Calculated properties

DFT-r2SCAN gives Ta2CrFe (Fm-3m) an a-axis lattice constant of 6.107 Å, a ρ of 13.70 g/cm³ and an average nearest-neighbor distance ⟨d_NN⟩ of 2.644 Å.
HSE03 predicts that Mn2FeSi (No. 216) (remark: not the ground state; doubtful) has an atomic volume of 14 Å³/atom.
When unstrained InSe (hexagonal layered) is measured, the smallest direct gap is 1.4 eV. Hartree-Fock gives InSe (C2/m) (-3% uniaxial strain along [001]) a calculated minimum direct energy gap of 7.581 eV.
DFT (LDA) predicts that ZrTaFeAl3 (No. 160) has a formation energy of -0.4 eV/atom.
PET-MAD-S 1.6 (machine-learned potential) predicts that LiYRhBi (No. 216) has a formation energy of -0.7 eV/atom.
WC predicts that MgCdHg2Te4 (No. 121) (remark: doubtful: it includes the strain energy of another functional's geometry) has a formation energy of -0.4 eV/atom.
PET-OMat-S (machine-learned potential) predicts that TaNb2Mo5 (I4/mmm) (-1% biaxial strain in the (001) plane) (remark: without LO-TO splitting) has an ω_max(Γ) of 251 1/cm.
DFT-r2SCAN predicts that ZrAgSn (No. 107) has a ρ of 8.352 g/cm³, an average nearest-neighbor distance ⟨d_NN⟩ of 3.017 Å, an a-axis lattice constant of 3.192 Å, a lattice parameter c of 12.40 Å and an average Sn-site bond length (12 nearest neighbors) of 3.123 Å.
WC predicts that L12 Pt3Ga has a calculated band gap of 0.0 eV.
PET-OMat-S (machine-learned potential) predicts that TaNiSi4 (No. 166) has a single-crystal elastic constant C44 of 85.16 GPa, a Poisson's ratio ν_H in the Hill approximation of 0.301, a longitudinal sound speed in the polycrystalline material of 5.846 km/s, an isotropic aggregate V_S of 3.117 km/s and a Debye temperature from elastic constants of 420.7 K.
As measured, YNbO4 (C2/c) has an optical gap of 4.4 eV (at an unstated temperature, from Tauc plots of transmittance, on a single crystal). DFT-r2SCAN predicts that YNbO4 (No. 13) (-1.2% axial strain in the [100] direction) has a calculated band gap of 3.9 eV.
DFT-PBEsol gives CaCoOS (No. 36) an atomic volume of 16 Å³/atom.
LC-ωPBE+SOC predicts that BaSrBiTaO6 (No. 8) (remark: without LO-TO splitting) has an ω_max(Γ) of 822 1/cm.
DFT-PBEsol gives In2Ga2P3As (No. 156) (remark: without LO-TO splitting) an ω_max(Γ) of 366 1/cm.
MACE-MPA-0 (machine-learned potential) gives YAgSe2 (No. 12) an atomic volume of 27 Å³/atom.
DFT-r2SCAN predicts that AuAg (No. 59) has a bulk modulus B_0 of 127 GPa.
r2SCANh gives NaAlS2 (No. 5) a calculated band gap of 4.5 eV.
r2SCAN+D3(BJ) gives MgMoN2 (P63/mmc) (+4.5% biaxial strain in the (10-10) plane) (remark: without LO-TO splitting) an ω_max(Γ) of 744 1/cm.
PBEsol+U gives Pb2MnTeO6 (No. 225) (remark: not the ground state) an atomic volume of 13 Å³/atom.
DFT-PBEsol gives Ba2MgCu (No. 160) a wavenumber of the lowest-lying optical phonon at the Brillouin zone centre (negative if imaginary) of 46.13 1/cm, a phonon-limited in-plane resistivity ρ_ab at room temperature of 41.25 uOhm cm, a phonon resistivity ρ_ph parallel to c at room temperature of 81.53 uOhm cm, a λ of 0.435 and an electron mean free path λ (300 K) of 4.463 nm.
DFT-PBEsol gives Ti2Rh2Co3Ni (Fmmm) (+2.4% uniaxial strain along [001]) a wavenumber of the lowest-lying optical phonon at the Brillouin zone centre (negative if imaginary) of 102.0 1/cm.
DFT-PBEsol gives Al4NPAs2 (No. 38) a bulk modulus B_0 of 88 GPa.
HSEsol predicts that BiSbAs2 (R3m) (+1% uniaxial strain along [1-100]) has a calculated band gap of 0.0 eV.
WC gives CuTaSn (No. 194) an average DOS within approximately ±0.2 eV of the Fermi level of 0.823 states/eV per atom.
DFT-PBEsol gives Pt5Rh (No. 189) a bulk modulus B_0 of 284 GPa.
DFT-r2SCAN predicts that Pb5S3Se2 (R-3m) (-1.5% uniaxial strain along [0001]) has a wavenumber of the lowest-lying optical phonon at the Brillouin zone centre (negative if imaginary) of 21.84 1/cm.
optB86b-vdW gives PdAg (No. 70) an atomic volume of 16 Å³/atom.
Measurements on MgGeN2 (Pna21) find a band gap of 4.28 eV (film, optical transmittance). HSE06@PBE predicts that MgGeN2 (R-3m) (+1% uniaxial strain along [11-20], other dimensions held) has a calculated band gap of 3.5 eV.
DFT-HSE06 predicts that BiSbSeTe2 (No. 166) has a calculated band gap of 0.5 eV.
DFT (LDA) gives TiPdNiGa (F-43m) a wavenumber of the lowest-lying optical phonon at the Brillouin zone centre (negative if imaginary) of 89.64 1/cm.
PET-OMat-S (machine-learned potential) gives K2RbSc3Te6 (No. 8) an atomic volume of 34 Å³/atom.
DFT (LDA) predicts that HfTiSe4 (P2/m) has an average DOS within approximately ±0.2 eV of the Fermi level of 0.261 states/eV per atom.